Simulation summary

When Rb$_{3}$Ta$_{2}$AsS$_{11}$ [Cc] is calculated with revPBE+D3, the lattice parameter along the a axis is 14.395 angstrom, the b-axis length is 12.709 angstrom, the unit cell dimension c is 9.496 angstrom and the β is 99.02 °. In the lab, YbAl2 (Fd-3m) shows a = 7.877 Å (Cu2Mg type). We ran vdW-DF-cx on C15 ytterbium dialuminide and found that its lattice parameter along the a axis is 7.807 angstrom. When UO2 (Fm-3m) is measured, a = 5.467 Å (face-centred cubic). We ran vdW-DF3-opt2 on fluorite urania and found that its lattice parameter along the a axis is 5.391 angstrom. When CsSbSe$_{2}$ [P2$_{1}$/c] is calculated with DFT-PBE, the lattice parameter along the a axis is 8.050 angstrom, the b-axis length is 10.268 angstrom and the β is 102.50 °. In the lab, CuF2 (P21/c) shows a = 3.294, b = 4.568, c = 5.358 Å (4.2 K, neutron powder diffraction, on the paper's own axes). When monoclinic copper(II) fluoride is calculated with SCAN, the lattice parameter along the a axis is 3.326 angstrom, the b-axis length is 4.503 angstrom, the unit cell dimension c is 5.294 angstrom and the β is 120.70 °. Measurements on RbCaF3 (Pm-3m) find a = 4.452 Å (cubic perovskite, X-ray powder diffraction). When rubidium calcium fluoride [Pm-3m] is calculated with r2SCAN+D3, the lattice parameter along the a axis is 4.432 angstrom. When TaN (Fm-3m) is measured, a = 4.336 Å (δ, NaCl type, 298 K). We ran AM05 on delta-tantalum nitride [Fm-3m] and found that its lattice parameter along the a axis is 4.369 angstrom. In the lab, Pt (Fm-3m) shows a = 3.923 Å (cubic, 300 K). We ran PBE0 on platinum and found that its lattice parameter along the a axis is 3.936 angstrom. When BaSi2O5 (Pnma) is measured, a = 13.53, b = 7.69, c = 4.63 Å (diffraction, on the paper's own axes). When barium disilicate [Pnma] is calculated with PBE+D3, the lattice parameter along the a axis is 13.553 angstrom, the b-axis length is 7.710 angstrom and the unit cell dimension c is 4.624 angstrom. Experimentally, LaSb (Fm-3m) has a = 6.49 Å (powder, X-ray diffraction). We ran LAK on NaCl-type lanthanum antimonide and found that its lattice parameter along the a axis is 6.669 angstrom. When YNiAl$_{2}$ [Cmcm] is calculated with r2SCAN+D3, the lattice parameter along the a axis is 4.010 angstrom, the b-axis length is 10.220 angstrom and the unit cell dimension c is 6.803 angstrom. When Pb$_{2}$Nb$_{2}$O$_{3}$(SeO$_{3}$)$_{4}$ [C2/c] is calculated with rev-vdW-DF2, the lattice parameter along the a axis is 26.739 angstrom, the b-axis length is 7.041 angstrom, the unit cell dimension c is 7.702 angstrom and the β is 94.00 °. Measurements on TiRh (P4/mmm) find a = 2.95, c = 3.36 Å (tetragonally distorted CsCl type). When tetragonal TiRh is calculated with LAK, the lattice parameter along the a axis is 2.988 angstrom and the unit cell dimension c is 3.429 angstrom. Experimentally, Cs2ZnSn3Se8 (P212121) has a = 7.815, b = 12.653, c = 18.375 Å (293 K, diffraction, on the paper's own axes). We ran r2SCAN+D3 on Cs$_{2}$ZnSn$_{3}$Se$_{8}$ [P2$_{1}$2$_{1}$2$_{1}$] and found that its lattice parameter along the a axis is 7.847 angstrom, its b-axis length is 12.642 angstrom and its unit cell dimension c is 18.451 angstrom. We ran hybrid DFT (HSE06) on B3KO9Zn4 [P2/c] and found that its lattice parameter along the a axis is 6.952 angstrom, its b-axis length is 5.004 angstrom, its unit cell dimension c is 12.711 angstrom and its β is 93.86 °. Experiment gives PbBrF (P4/nmm) a = 4.19, c = 7.61 Å (E0_1 type). When matlockite-type lead fluorobromide is calculated with vdW-DF-cx, the lattice parameter along the a axis is 4.167 angstrom and the unit cell dimension c is 7.543 angstrom. As measured, ScNi2 (Fd-3m) has a = 6.926 Å (C15 Cu2Mg type). When ScNi$_{2}$ [Fd-3m] is calculated with DFT (LDA), the lattice parameter along the a axis is 6.730 angstrom. We ran revPBE+D3 on Mo2BC [Cmcm] and found that its lattice parameter along the a axis is 3.067 angstrom, its b-axis length is 17.254 angstrom and its unit cell dimension c is 3.033 angstrom. Experiment gives Fe3C (Pnma) a = 5.092, b = 6.751, c = 4.514 Å (polycrystal, X-ray diffraction, on the paper's own axes). When cementite (iron carbide) is calculated with DFT (r2SCAN), the lattice parameter along the a axis is 5.176 angstrom, the b-axis length is 6.511 angstrom and the unit cell dimension c is 4.588 angstrom. Experimentally, Bi2Hg3S2Cl8 (C2/m) has a = 12.938, b = 7.383, c = 9.261 Å (on the paper's own axes). We ran DFT-PBE on Bi$_{2}$Hg$_{3}$S$_{2}$Cl$_{8}$ [C2/m] and found that its lattice parameter along the a axis is 13.228 angstrom, its b-axis length is 7.587 angstrom, its unit cell dimension c is 9.583 angstrom and its β is 116.97 °. Experiment gives Rh2VSn (I4/mmm) a = 4.062, c = 7.291 Å (diffraction). We ran optB88-vdW on Rh$_{2}$VSn [I4/mmm] and found that its lattice parameter along the a axis is 4.078 angstrom and its unit cell dimension c is 7.391 angstrom. In experiments on MnPS3 (C2/m), a = 6.077, b = 10.55, c = 6.805 Å (monoclinic layered, powder XRD, on the paper's own axes). When MnPS3 [C2/m] is calculated with optB86b-vdW, the lattice parameter along the a axis is 6.005 angstrom, the b-axis length is 10.413 angstrom, the unit cell dimension c is 6.726 angstrom and the β is 107.12 °. In experiments on Zr2SnC (P63/mmc), a = 3.35, c = 14.57 Å (MAX phase). We ran revPBE on zirconium tin carbide MAX phase and found that its lattice parameter along the a axis is 3.388 angstrom and its unit cell dimension c is 14.818 angstrom. Experimentally, B6O (R-3m) has a = 5.374, c = 12.331 Å (diffraction). When alpha-boron suboxide is calculated with hybrid DFT (HSE06), the lattice parameter along the a axis is 5.358 angstrom and the unit cell dimension c is 12.263 angstrom.